{"compound": "KAgF2", "space_group": "No. 194", "system": "biaxial ε∥ = +1.5%, (11-20) plane", "method": "HSE06+BSE", "binding energy of the lowest direct exciton [eV]": 1.763}
{"compound": "Sr2TeI2", "space_group": "No. 164", "system": "biaxial ε∥ = -1%, (0001) plane", "method": "HSE06+BSE", "binding energy of the lowest direct exciton [eV]": 0.637, "energy of the lowest bright exciton [eV]": 3.409, "refractive index at 589 nm with excitons": 2.392}
{"compound": "K2TlTaSe4", "space_group": "No. 121", "system": "biaxial ε∥ = -2.4%, (001) plane", "method": "HSE06+BSE", "binding energy of the lowest direct exciton [eV]": 0.433}
{"compound": "SrTiO3", "space_group": "No. 167", "method": "HSE06+BSE", "binding energy of the lowest direct exciton [eV]": 0.428, "refractive index at 589 nm with excitons": 2.524, "expt.": "SrTiO3 (Pm-3m): refractive index 2.4028 (at 600 nm)"}
{"compound": "SrO2", "space_group": "No. 33", "system": "keeping the CaO2 lattice", "method": "HSE06+BSE", "binding energy of the lowest direct exciton [eV]": 2.677, "energy of the lowest bright exciton [eV]": 4.887, "refractive index at 589 nm with excitons": 1.901}
{"compound": "beta-Y2Si2O7", "space_group": "No. 12", "method": "HSE06+BSE", "binding energy of the lowest direct exciton [eV]": 0.660, "refractive index at 589 nm with excitons": 1.810, "expt.": "Y2Si2O7 (phase not stated): refractive index 1.731 (at 589 nm, least principal value)"}
{"compound": "NaInSnF6", "space_group": "No. 149", "system": "biaxial ε∥ = +1%, (0001) plane", "method": "HSE06+BSE", "binding energy of the lowest direct exciton [eV]": 1.120, "energy of the lowest bright exciton [eV]": 3.510, "refractive index at 589 nm with excitons": 1.786}
{"compound": "α-CO", "system": "under 1 GPa pressure", "method": "HSE06+BSE", "binding energy of the lowest direct exciton [eV]": 3.911, "energy of the lowest bright exciton [eV]": 3.881, "refractive index at 589 nm with excitons": 1.547, "expt.": "CO (P213): refractive index 1.3 (film, at 632.8 nm, 20 K, laser interferometry)"}
{"compound": "Sr3Ti2ZrO9", "space_group": "No. 164", "system": "biaxial ε∥ = +2.4%, (0001) plane", "method": "G0W0+BSE", "binding energy of the lowest direct exciton [eV]": 0.557, "refractive index at 589 nm with excitons": 2.250}
{"compound": "HfN2O6F2", "space_group": "No. 164", "method": "HSE06+BSE", "binding energy of the lowest direct exciton [eV]": 1.266, "energy of the lowest bright exciton [eV]": 4.025, "refractive index at 589 nm with excitons": 1.832}
{"compound": "ScAlN2", "space_group": "P3m1", "system": "at 2.5 GPa", "method": "G0W0+BSE", "binding energy of the lowest direct exciton [eV]": 0.392, "energy of the lowest bright exciton [eV]": 4.430, "refractive index at 589 nm with excitons": 2.360}
{"compound": "Rb2TaSCl5", "space_group": "I4mm", "method": "HSE06+BSE", "binding energy of the lowest direct exciton [eV]": 1.875, "energy of the lowest bright exciton [eV]": 2.366}
{"compound": "scheelite SrWO4", "space_group": "I41/a", "system": "-1.6% uniaxial strain along [110]", "method": "HSE06+BSE", "binding energy of the lowest direct exciton [eV]": 1.778, "energy of the lowest bright exciton [eV]": 4.612, "refractive index at 589 nm with excitons": 1.951, "expt.": "unstrained SrWO4 (scheelite, I41/a): refractive index 1.9267 (single crystal, at 435.8 nm, in the basal plane, minimum deviation prism)"}
{"compound": "Na2ZrF6", "space_group": "No. 162", "method": "HSE06+BSE", "binding energy of the lowest direct exciton [eV]": 3.810, "energy of the lowest bright exciton [eV]": 6.096, "refractive index at 589 nm with excitons": 1.525}
{"compound": "SrPbF6", "space_group": "No. 148", "system": "keeping the BaPbF6 lattice", "method": "HSE06+BSE", "binding energy of the lowest direct exciton [eV]": 2.360, "energy of the lowest bright exciton [eV]": 3.200, "refractive index at 589 nm with excitons": 1.696}
{"compound": "Ca5B3O9F", "space_group": "No. 8", "system": "under 4 GPa pressure", "method": "HSE06+BSE", "binding energy of the lowest direct exciton [eV]": 0.896, "refractive index at 589 nm with excitons": 1.755}
{"compound": "BaAs2O4", "space_group": "R-3m", "method": "G0W0+BSE", "binding energy of the lowest direct exciton [eV]": 0.661, "refractive index at 589 nm with excitons": 2.676}
{"compound": "BaSO3", "space_group": "P21/m", "method": "HSE06+BSE", "binding energy of the lowest direct exciton [eV]": 1.046, "energy of the lowest bright exciton [eV]": 4.877, "refractive index at 589 nm with excitons": 1.872}
{"compound": "Sn3H12GaN", "space_group": "No. 160", "method": "HSE06+BSE", "binding energy of the lowest direct exciton [eV]": 1.151, "energy of the lowest bright exciton [eV]": 3.808, "refractive index at 589 nm with excitons": 1.943}
{"compound": "CsNa2BN2", "space_group": "No. 139", "method": "HSE06+BSE", "binding energy of the lowest direct exciton [eV]": 0.628, "refractive index at 589 nm with excitons": 2.058}
{"compound": "low cristobalite (SiO2)", "system": "biaxial ε∥ = +2%, (110) plane", "method": "HSE06+BSE", "binding energy of the lowest direct exciton [eV]": 1.361, "refractive index at 589 nm with excitons": 1.532, "expt.": "unstrained SiO2 (low-cristobalite, P41212): refractive index 1.487 (at 589 nm, 298 K, synthetic, mean index, white light, immersion); unstrained SiO2 (α-quartz, P3121): exciton binding energy 0.6 eV (single crystal, approximate, absorption edge minus first exciton peak)"}
{"compound": "MoO3-II", "system": "+1.5% uniaxial deformation along [001], cell otherwise fixed", "method": "HSE06+BSE", "binding energy of the lowest direct exciton [eV]": 1.206, "energy of the lowest bright exciton [eV]": 2.973, "refractive index at 589 nm with excitons": 2.437, "expt.": "unstrained MoO3 (Pnma): refractive index 2.3"}
{"compound": "Rb3WO3F3", "space_group": "No. 146", "system": "+1.5% shear deformation between [1-100] and [11-20]", "method": "HSE06+BSE", "binding energy of the lowest direct exciton [eV]": 3.292, "energy of the lowest bright exciton [eV]": 4.321, "refractive index at 589 nm with excitons": 1.675}
{"compound": "Ba2GdSbO6", "space_group": "No. 225", "method": "HSE06+BSE", "remark": "doubtful", "binding energy of the lowest direct exciton [eV]": 0.711, "refractive index at 589 nm with excitons": 2.042}
{"compound": "delafossite YCuO2", "space_group": "R-3m", "method": "HSE06+BSE", "binding energy of the lowest direct exciton [eV]": 0.950, "energy of the lowest bright exciton [eV]": 3.463, "onset of strong absorption (10 per μm) [eV]": 3.255, "reflectance at 589 nm [%]": 16.31, "refractive index at 589 nm": 2.355}
{"compound": "CsHBrI", "space_group": "No. 6", "method": "G0W0+BSE", "binding energy of the lowest direct exciton [eV]": 1.072, "energy of the lowest bright exciton [eV]": 5.416, "refractive index at 589 nm with excitons": 1.746}
{"compound": "Be4TeO7", "space_group": "No. 216", "method": "G0W0+BSE", "binding energy of the lowest direct exciton [eV]": 0.597, "refractive index at 589 nm with excitons": 1.694}
{"compound": "Sc2PbTiO6", "space_group": "No. 146", "system": "(0001) plane strained biaxially by +3.6%, remaining dimensions unchanged", "method": "HSE06+BSE", "binding energy of the lowest direct exciton [eV]": 0.624, "energy of the lowest bright exciton [eV]": 3.322, "refractive index at 589 nm with excitons": 2.452}
{"compound": "Sr2YSbO6", "space_group": "C2/m", "system": "on the lattice of Sr2ScSbO6", "method": "G0W0+BSE", "binding energy of the lowest direct exciton [eV]": 0.671, "refractive index at 589 nm with excitons": 1.893}
{"compound": "MgZrTiO5", "space_group": "No. 36", "system": "under 2 GPa pressure", "method": "HSE06+BSE", "binding energy of the lowest direct exciton [eV]": 0.999, "energy of the lowest bright exciton [eV]": 4.105, "refractive index at 589 nm with excitons": 2.147}
{"compound": "pyrochlore Sc2Si2O7", "space_group": "No. 227", "method": "HSE06+BSE", "binding energy of the lowest direct exciton [eV]": 0.793, "energy of the lowest bright exciton [eV]": 5.048, "refractive index at 589 nm with excitons": 2.070, "expt.": "Sc2Si2O7 (C2/m): refractive index 1.803 (at 589 nm, greatest principal value)"}
{"compound": "cristobalite-type PNO", "space_group": "No. 24", "system": "biaxial ε∥ = -3%, (010) plane", "method": "HSE06+BSE", "binding energy of the lowest direct exciton [eV]": 0.966, "energy of the lowest bright exciton [eV]": 6.156, "refractive index at 589 nm with excitons": 1.894}